Crystal & Space group & Theory & Heat of formation [eV atom⁻¹] & expt. \\
\hline
NH4Cl phase III & - & rVV10 & -0.66 & NH4Cl (solid, Pm-3m): formation enthalpy -315.4 kJ/mol (298 K) \\
ICl & P21/c & r²SCAN-L & -0.20 & formation enthalpy -35 kJ/mol (monoclinic) \\
Bi2O2Se & I4/mmm & revPBE & -0.83 & formation enthalpy -437.7 kJ/mol (298 K, temperature dependence of measured decomposition pressure) \\
C15 CePt2 & - & SCAN & -1.24 & - \\
NaCl-type BaO & - & r²SCAN & -2.76 & formation enthalpy -548 kJ/mol (quoted experimental value) \\
AgBiP2Se6 & R-3 & LDA & -0.15 & - \\
Ir2S3 & Pbcn & rev-vdW-DF2 & -0.44 & formation enthalpy -234 kJ/mol \\
SmBiW2O9 & Pnma & optB86b-vdW & -2.46 & - \\